Computed values

GeRhTa (F-43m, #216) was studied in r²SCAN, where its total magnetic moment per atom equals 0.00 μ_B/atom.

HgK2Se4Sn (I-42m, #121) was studied in PBE, where its total magnetic moment per atom equals 0.00 μ_B/atom.

Cs2Sn2Se2S3 (C2/c) was studied in r2SCAN+rVV10, where its crystal density equals 4.48 g/cm³, its decomposition energy ΔEd (compound minus competing phases) equals 11 meV per atom and its E_coh per atom equals 3.49 eV per atom.

Within PBE, Pt5Sc2Ti (P4/mmm, #123) is found to have a ΔHf of -0.95 eV per atom.

InNaS4Zn2 (R-3m, #166) was studied in r2SCAN+rVV10, where its atomic volume equals 20.1 Å^3/atom.

F2LiLuO (Pbcm, #57) was studied in r²SCAN, where its atomic volume equals 11.5 Å^3/atom.

BaPSb (P2_1/m, #11) was studied in r2SCAN+rVV10, where its atomic volume equals 30.5 Å^3/atom.

Within r²SCAN, PbFCl-type ClEuO is found to have an atomic volume of 17.8 Å^3/atom. Measurements on ClEuO (P4/nmm) find a volume of 17.54 Å³/atom (diffraction).

Within a study of an altermagnet's splitting in HSE06 (with r2SCAN's k-mesh correction), AlS4V2 (I4_1md, #109) is found to have an average altermagnetic splitting ⟨ΔE⟩ from HSE06 of 0.053 eV.

BaSrFe2O5 (C2) was studied in r2SCAN+rVV10, where its crystal density equals 5.09 g/cm³, its decomposition energy ΔEd (compound minus competing phases) equals 50 meV per atom and its E_coh per atom equals 5.51 eV per atom.

Co2PdPt (P4/mmm, #123) was studied in r²SCAN, where its maximum on-site magnetic moment equals 2.23 μ_B, its μ_0M_s equals 1.09 T, its absolute value of the spin polarization at EF equals 59 % and its ferromagnetic stabilization energy relative to the lowest competing magnetic order equals 68 meV per magnetic atom.

Cl6GeMnRb2 (Fm-3m, #225) was studied in r2SCAN+U, where its atomic volume equals 27.4 Å^3/atom.

Within r2SCAN+rVV10, GeNa2Se4Sr (I-42m, #121) is found to have a calculated bandgap energy of 2.04 eV.

Br6K2Ru (I4/mmm, #139) was studied in r2SCAN+rVV10, where its crystal density equals 4.12 g/cm³, its decomposition energy ΔEd (compound minus competing phases) equals -47 meV per atom and its E_coh per atom equals 3.06 eV per atom.

ScPd2Al3 (P6/mmm) was studied in r²SCAN, where its crystal density equals 5.60 g/cm³, its decomposition energy ΔEd (compound minus competing phases) equals 34 meV per atom, its E_coh per atom equals 4.65 eV per atom and its D(EF) equals 0.35 per eV per atom.

CrF5Ti (C2/c, #15) was studied in r²SCAN, where its crystal density equals 3.35 g/cm³, its decomposition energy ΔEd (compound minus competing phases) equals 34 meV per atom and its E_coh per atom equals 5.03 eV per atom.

Within r²SCAN, AgCsF2 (P4/mmm, #123) is found to have an atomic volume of 24.7 Å^3/atom.

Within PBE, Fe2Sc (Fd-3m, #227) is found to have a ΔHf of -0.28 eV per atom.

Within G0W0@HSE06, BrCLaO4 (Amm2, #38) is found to have a minimum direct G0W0 band gap (HSE06 starting point) of 5.40 eV and a minimum direct gap minus fundamental gap (G0W0 on HSE06) of 0.09 eV.

B6Ca2Ir9 (P6/mmm, #191) was studied in r²SCAN, where its total magnetic moment per atom equals 0.00 μ_B/atom.

Within r2SCAN+rVV10, CrF6Zr (P-1, #2) is found to have an atomic volume of 14.0 Å^3/atom.

Cs3Sn2I9 (R3m) was studied in r2SCAN+rVV10, where its ΔHf equals -1.06 eV per atom.

Within r2SCANh, H4Na2Pd (P4/mmm, #123) is found to have a ΔHf of -0.34 eV per atom.

Within PBEsol+DMFT at 600 K with a fixed double counting, paramagnetic, spinel CoFe2O4 (Fd-3m, #227) (double counting: fixed, kelvin: 600) is found to have a largest long-lived local moment of the paramagnet along a single axis from dynamical mean-field theory of 4.1 μ_B and a maximum root-mean-square z component of the instantaneous local moment in DMFT of 4.20 μ_B.